* CoH$_{6}$K$_{2}$Mg [P$\bar{3}$, trigonal], $\mathrm{K_{i}}^{0}$ center, 30-atom supercell: PBEsol+SOC density of states N(E) averaged over approximately E$_{F}$ ± 0.4 eV 0.204 states/eV per atom, total spin magnetic moment of the cell 3.678 μB, largest on-site spin moment 0.746 μB, largest magnitude of the atomic orbital moment μ$_{L}$ 0.030 μB
* K$_{3}$NO$_{3}$ [I4cm, tetragonal], $\mathrm{Sr_{K}}$ center (6-fold site), Sr doping level: 4.17%: r²SCAN total spin magnetic moment of the cell 1 μB, largest on-site spin moment 0.104 μB
* Au$_{3}$CoNi$_{2}$Sn$_{6}$(1 0 0) slab [C2/m, monoclinic], 12.7 Å thick layer: GGA-PBEsol surface energy per unit area 1.2 J/m^2
* NiP$_{2}$Y [I$\bar{4}$m2, tetragonal]: r²SCAN density of states N(E) averaged over approximately E$_{F}$ ± 0.4 eV 0.322 states/eV per atom
* HfTa$_{2}$Te$_{8}$Zr [P$\bar{3}$m1, trigonal]: r2SCAN+D3(BJ) density of states N(E) averaged over approximately E$_{F}$ ± 0.4 eV 0.433 states/eV per atom
* NiTa2O6 [P42/mnm]: r2SCAN-L largest on-site spin moment 1.623 μB; vs expt.: ordered moment 1.6 μB (for Ni, 1.5 K, neutron powder diffraction)
* AsNbRh [Pnma, orthorhombic]: BEEF-vdW density of states N(E) averaged over approximately E$_{F}$ ± 0.4 eV 0.723 states/eV per atom
* Fe$_{6}$Ni$_{5}$Pd [Cmmm, orthorhombic], $\mathrm{O_{i}}^{0}$ center, 36-atom cell, μ$_{i}$ = μ$_{i}$(pure element): r2SCAN+rVV10 (remark: doubtful: it includes the strain energy of another functional's geometry) energy of formation 0.7 eV
* Cu$_{5}$MgSc$_{6}$ [Cmmm, orthorhombic], $\mathrm{Sc_{Cu}}^{0}$ center (site 3 of 3), 36-atom supercell: GGA-PBEsol density of states N(E) averaged over approximately E$_{F}$ ± 0.4 eV 0.988 states/eV per atom
* Hf$_{2}$Se$_{6}$Sn [P$\bar{3}$1m, trigonal], free-standing 2D crystal, layer count 2: TASK E$_{vac}$ − E$_{CBM}$ 5.4 eV
* C$_{3}$PZr$_{4}$ [R$\bar{3}$m, rhombohedral], $\mathrm{N_{i}}^{0}$ center, 32-atom supercell: vdW-DF3-opt1 density of states N(E) averaged over approximately E$_{F}$ ± 0.4 eV 0.198 states/eV per atom
* AsBePSn [I2$_{1}$2$_{1}$2$_{1}$, orthorhombic], $\mathrm{Ga_{Sn}}$ center, 1 of 8 replaced: HSE calculated largest E$_{g}$ near the Fermi energy 1.353 eV, calculated E$_{gap}$ (HOMO-LUMO) 0.000 eV
* BaCa$_{3}$Pd(1 0 0) slab [I4mm, tetragonal], 5.7 Å thick layer: GGA-PBEsol surface energy per unit area 0.5 J/m^2
* GeNbSc [I4/mmm, tetragonal], $\mathrm{Va_{Sc}}^{0}$ center, 30-atom supercell: r²SCAN density of states N(E) averaged over approximately E$_{F}$ ± 0.4 eV 0.760 states/eV per atom
* N$_{5}$Ti$_{6}$(1 1 0) slab [C2/m, monoclinic], 8.5 Å thick layer: r²SCAN mean NN distance 1.990 angstrom, separation of the film's two opposite outermost atomic planes 7.550 angstrom, shortest interatomic distance 1.912 angstrom
* TiRh5Zn2 [I4/mmm]: GGA-PBEsol density of states N(E) averaged over approximately E$_{F}$ ± 0.2 eV 0.559 states/eV per atom, VRH shear modulus G 107.2 GPa, Hill-averaged Young's modulus 277.6 GPa, elastic modulus C$_{11}$ 349.2 GPa, elastic modulus C$_{12}$ 148.9 GPa, elastic modulus C$_{13}$ 188.3 GPa